Relaxed structures from a DFT study of In on Cd's site in CdTe (F-43m)

They can include metastable forms and reference structures, such as a clean host or a free molecule. Learned potentials proposed many of the starting structures, and made any amorphous part.

A periodic cell (Cd26InTe27, charge -1), relaxed in DD-RSH-CAM:
54
Lattice="9.7754 0 -9.7754 0 9.7754 -9.7754 9.7754 9.7754 0" pbc="T T T"
Cd 12.851 12.86 -19.457
Cd 16.228 16.254 -19.386
Te 11.075 11.094 -18.241
Te 14.544 14.551 -17.919
Te 17.835 17.889 -17.726
Cd 12.843 9.886 -16.466
Cd 9.861 12.858 -16.46
Cd 16.26 13.051 -16.261
Cd 13.043 16.29 -16.268
Cd 9.787 6.539 -16.217
Cd 6.515 9.835 -16.169
Te 11.392 14.553 -14.764
Te 14.566 11.368 -14.746
Te 11.448 8.173 -14.635
Te 8.193 11.455 -14.604
Te 17.912 14.653 -14.64
Te 14.673 17.904 -14.63
Cd 13.048 13.047 -13.051
Cd 9.924 16.257 -13.08
Cd 9.807 3.34 -12.991
Cd 6.543 6.534 -12.988
Cd 13.091 6.593 -12.976
Cd 3.36 9.833 -13.009
Cd 9.807 9.79 -12.999
Cd 16.284 9.955 -13.033
Cd 6.585 13.092 -12.954
Te 11.585 17.885 -11.463
Te 11.465 4.924 -11.363
Te 8.172 8.156 -11.359
Te 11.432 11.426 -11.364
Te 17.94 11.539 -11.37
Te 14.674 14.645 -11.397
Te 14.718 8.2 -11.342
Te 4.934 11.456 -11.343
Te 8.198 14.72 -11.337
Cd 6.542 3.33 -9.72
Cd 3.33 6.534 -9.745
Cd 9.805 6.523 -9.729
Cd 6.537 9.796 -9.721
Cd 13.075 9.826 -9.721
Cd 9.815 13.073 -9.725
Te 8.175 4.919 -8.07
Te 4.903 8.175 -8.083
Te 11.428 8.179 -8.11
Te 8.175 11.432 -8.101
Te 14.694 11.449 -8.08
Te 11.44 14.705 -8.095
Cd 3.298 3.324 -6.456
Cd 9.824 9.832 -6.463
Cd 6.566 6.592 -6.446
Te 4.942 4.931 -4.821
Te 8.2 8.202 -4.823
Te 11.454 11.453 -4.83
In 8.679 8.618 -1.079
